Cu$_{6}$SeS$_{5}$ (Cm, #8), -2.4% biaxial strain in the (010) plane
functional: r²SCAN
lattice constant a: 6.467 Å
lattice constant b: 3.856 Å
lattice constant c: 16.08 Å
density: 5.139 g/cm³
mean distance to the nearest neighbour: 2.205 Å
shortest distance from Se to its first shell of neighbours: 2.224 Å

NbTi$_{5}$O$_{12}$ (C2/m, #12), -2.4% biaxial strain in the (001) plane
functional: GGA-PBEsol
lattice constant a: 8.605 Å
lattice constant b: 6.413 Å
lattice constant c: 7.230 Å
density: 4.711 g/cm³
mean distance to the nearest neighbour: 1.929 Å
shortest distance from O to its first shell of neighbours: 1.897 Å

Mo2S3Te (Imm2), +2.25% biaxial strain in the (010) plane
functional: PBE+D3(BJ)
lattice constant a: 3.306 Å
lattice constant b: 25.17 Å
lattice constant c: 5.691 Å
density: 5.830 g/cm³
mean distance to the nearest neighbour: 2.465 Å
shortest distance from Te to its first shell of neighbours: 2.698 Å

HfMgZn$_{4}$ (Pmma, #51)
functional: GGA-PBE
lattice constant a: 5.258 Å
lattice constant b: 5.186 Å
lattice constant c: 7.295 Å
density: 7.752 g/cm³
mean distance to the nearest neighbour: 2.712 Å
shortest distance from Hf to its first shell of neighbours: 2.962 Å

CsAlO2 (Fd-3m)
functional: GGA-PBEsol
lattice constant a: 8.121 Å
density: 4.760 g/cm³
mean distance to the nearest neighbour: 2.160 Å
expt.: a = 8.098 Å (diffraction)

SnPtS2Se2 (P3m1), +2.4% uniaxial strain along [1-100]
functional: r²SCAN+D3(BJ)
lattice constant a: 3.741 Å
lattice constant c: 22.86 Å
density: 6.520 g/cm³
mean distance to the nearest neighbour: 2.530 Å
shortest distance from Sn to its first shell of neighbours: 2.570 Å
longest distance from Sn to its first shell of neighbours: 2.701 Å

HfWO5 (I4mm), at 4.5 GPa
functional: GGA-PBE
lattice constant a: 5.311 Å
lattice constant c: 9.423 Å
density: 5.528 g/cm³
mean distance to the nearest neighbour: 1.862 Å
shortest distance from O to its first shell of neighbours: 1.808 Å
longest distance from O to its first shell of neighbours: 2.008 Å

La4O3S3 (P2/m), at 1.5 GPa
functional: GGA-PBEsol
lattice constant a: 6.614 Å
lattice constant b: 3.882 Å
lattice constant c: 8.125 Å
density: 5.617 g/cm³
mean distance to the nearest neighbour: 2.534 Å
shortest distance from S to its first shell of neighbours: 2.686 Å

Co$_{4}$GeSi$_{3}$ (R3, #146)
functional: GGA-PBEsol
lattice constant a: 6.271 Å
lattice constant c: 7.732 Å
density: 7.428 g/cm³
mean distance to the nearest neighbour: 2.320 Å
shortest distance from Ge to its first shell of neighbours: 2.353 Å
longest distance from Ge to its first shell of neighbours: 2.762 Å

Cd$_{3}$MgSn$_{2}$O$_{8}$ (Pm, #6), -1% biaxial strain in the (100) plane
functional: GGA-PBEsol
lattice constant a: 5.536 Å
lattice constant b: 3.140 Å
lattice constant c: 9.759 Å
density: 7.116 g/cm³
mean distance to the nearest neighbour: 2.118 Å
shortest distance from Cd to its first shell of neighbours: 2.229 Å

ScGaO$_{3}$ (C2/m, #12), -3% uniaxial strain along [100]
functional: GGA-PBEsol
lattice constant a: 12.42 Å
lattice constant b: 3.189 Å
lattice constant c: 5.998 Å
density: 4.657 g/cm³
mean distance to the nearest neighbour: 1.888 Å
shortest distance from O to its first shell of neighbours: 1.835 Å

AlSb (R-3m)
functional: r²SCAN
lattice constant a: 3.253 Å
lattice constant c: 14.78 Å
density: 5.470 g/cm³
mean distance to the nearest neighbour: 3.098 Å
expt.: AlSb (F-43m): density 4.28 g/cm³